Simulation summary

Calculations on a sheet of ordered Ge0.5Si0.5CrSe3 with DFT (PBE) yield a computed bandgap of 0.9 eV.

Calculations on Zr_Ta (6-fold site) in NbTa2N3 [P-62c, hexagonal] (1 in 12) with DFT (PBEsol) yield a lattice parameter a of 5.195 angstrom, a cell length c of 5.809 angstrom, a mean dopant–neighbour distance over the 6 closest atoms of 2.211 angstrom and a volume change per atom of 0.727 %.

With DFT-LDA, we obtain for AlCaAs (11-20) [P3m1, trigonal] (5.9 Å film) (remark: doubtful: it includes the strain energy of another functional's geometry) a surface formation energy of 0.9 J/m².

Calculations on Sn4Ag3Cu2Ni3 [P2/m, monoclinic] with MACE-MPA-0 (machine-learned potential) yield a volume of 18 Å3/atom.

Calculations on WTa3Ge4Si4 [Cm, monoclinic] with DFT-LDA (remark: doubtful: it includes the strain energy of another functional's geometry) yield a ΔHf of -0.3 eV per atom.

Calculations on As_O in disilver oxide [P4_2/nnm, tetragonal] (under -1.6% of biaxial strain in the (001) plane, 1 in 8) with DFT-LDA (remark: doubtful: it includes the strain energy of another functional's geometry) yield a substitution energy E_sub of 2.5 eV.

With DFT (PBEsol), we obtain for BaSrZrSnO6 [Pmmm] a ΔHf of -2.9 eV per atom.

With DFT-LDA, we obtain for 211 MAX phase vanadium aluminium carbide (10-10) (12.6 Å film) (remark: doubtful: it includes the strain energy of another functional's geometry) a surface formation energy of 3.5 J/m².

With DFT (PBEsol), we obtain for Ti2ZrHf3N6 [Pm, monoclinic] an electronic DOS in a window of about ±0.4 eV centered on the Fermi energy of 0.349 states/eV per atom and a mixing energy relative to HfTiN2 and HfZrN2 in the P2/m structure of 10.79 meV per atom.

Calculations on PtIrGe2 [Pmc2_1, orthorhombic] with DFT (PBE) yield a volume of 16 Å3/atom.

Calculations on a (111) film of FeNi3 (about 10 Å thick) with DFT (PBE) yield a lattice parameter a of 5.008 angstrom, an average nearest-neighbor distance ⟨dNN⟩ of 2.467 angstrom and a thickness between the outermost atoms of 8.119 angstrom.

With DFT (r2SCAN), we obtain for AgTlTe [Pnma] a lattice parameter a of 8.782 angstrom, a b-axis length of 4.912 angstrom, a cell length c of 7.930 angstrom, a density of 8.540 g/cm^3, an average nearest-neighbor distance ⟨dNN⟩ of 2.999 angstrom and a shortest interatomic contact of 2.815 angstrom. In experiments on it, a = 8.775, b = 4.867, c = 7.763 Å (diffraction, on the paper's own axes).

With DFT (PBE), we obtain for HfTiO4 [Pc] a density of 7.244 g/cm^3, an average nearest-neighbor distance ⟨dNN⟩ of 1.923 angstrom, a lattice parameter a of 4.983 angstrom, a b-axis length of 4.995 angstrom, a cell length c of 5.383 angstrom and a lattice angle β of the conventional cell of 96.57 °. When HfTiO4 (Pbcn) is measured, the density is 7.21 g/cm³.

With WC, we obtain for ordered Ga0.5Al0.5As0.5Sb0.5 [P3m1, trigonal] a volume of 26 Å3/atom.

With hybrid DFT (HSE06), we obtain for AgNaO [F-43m, cubic] a computed lowest direct bandgap of 0.174 eV.

Calculations on Cd2AsBr (11-20) [P3m1, trigonal] (4.5 Å film) with DFT (PBE) yield an average nearest-neighbor distance ⟨dNN⟩ of 2.599 angstrom, a separation of the film's two opposite outermost atomic planes of 3.306 angstrom and a shortest interatomic contact of 2.546 angstrom.

With DFT (PBE), we obtain for ScLuSi2O7 [C2, monoclinic] an avg. distance from Si to its 4 NNs of 1.644 angstrom.

With DFT (r2SCAN), we obtain for GaZr6Te2 [P-62m, hexagonal] a density of 7.348 g/cm^3, an average nearest-neighbor distance ⟨dNN⟩ of 2.866 angstrom, a lattice parameter a of 7.601 angstrom, a cell length c of 3.940 angstrom and an avg. distance from Zr to its 11 NNs of 3.159 angstrom.

With DFT (PBE), we obtain for neutral Si_i in open-framework elemental silicon (Si24) [Cmcm, orthorhombic] (36-atom cell) a displacement d_max of the most displaced host atom of 2.621 angstrom.

With DFT (r2SCAN), we obtain for BaSn5 [P6/mmm] a volume of 30 Å3/atom.

Calculations on hcp lutecium (0001) (16.4 Å film) with revPBE (remark: doubtful: it includes the strain energy of another functional's geometry) yield a surface formation energy of 1.0 J/m².

With PBE+D3(BJ), we obtain for a sheet of ordered InSe0.5S0.5 [R3m, rhombohedral] (1 layer) (remark: doubtful) an ionization energy of 6.1 eV.

Calculations on a sheet of Co2MnO6 [C2/m, monoclinic] (1 layer) with PBE+D3(BJ) yield a magnetic moment per atom of 0.5 Bohr magnetons per atom.

Calculations on a sheet of PtPdSe2S2 [P-1, triclinic] (2 layers) with DFT-LDA yield a computed lowest direct bandgap of 0.971 eV.